Calculated properties

Experimentally, RhAl (Pm-3m) has a formation enthalpy of -212.7 kJ/mol, or -1.102 eV/atom (powder, direct synthesis calorimetry).
Q: What does revTPSS give for B2 rhodium aluminide?
A: The formation energy is -1.08 eV per atom.

In experiments on BaTm2ZnO5 (Pnma), the volume is 13.57 Å³/atom (diffraction).
Task: estimate the DFT (LDA) result for BaTm2ZnO5 (Pnma).
Answer: volume 12.7 Å³ per atom